TaAlLi4O6 (space group No. 38), +3% biaxial strain in the (100) plane, other dimensions held
functional: PBEsol
remark: doubtful
strain energy per atom: 7.831 meV/atom

IrFe2OsTa4 (space group No. 166), -2.4% uniaxial strain along [0001]
functional: PBEsol
DOS near EF (about ±0.2 eV): 0.823 states/eV per atom
spin polarisation near the Fermi level: 27.85 %
largest on-site spin moment: 1.689 Bohr magnetons
strain energy per atom: 6.900 meV/atom
uniaxial stress (tension positive): -6.310 GPa

NaPO3 (space group No. 160)
functional: optB88-vdW
theoretical smallest direct gap: 2.887 eV

SnSiO4 (space group No. 164)
functional: r²SCAN
enthalpy of formation: -1.99 eV/atom

BiAuPd2 (space group No. 225)
functional: vdW-DF-cx
volume: 18.2 Å^3/atom

Pt5SSe5Te4 (space group P3m1), -2% biaxial strain in the (0001) plane
functional: PBE+D3(BJ)
DOS near EF (about ±0.4 eV): 0.333 states/eV per atom
strain energy per atom: 8.832 meV/atom
⟨σ∥⟩ (tension positive): -3.363 GPa

rock-salt BaSe (space group Fm-3m), +0.8% biaxial strain in the (001) plane
functional: PW91
theoretical band gap Eg: 2.03 eV
experiment: unstrained BaSe (Fm-3m): band gap 3.6 eV

gamma-AlLiO2
functional: PBEsol
average electron effective mass: 0.47 mₑ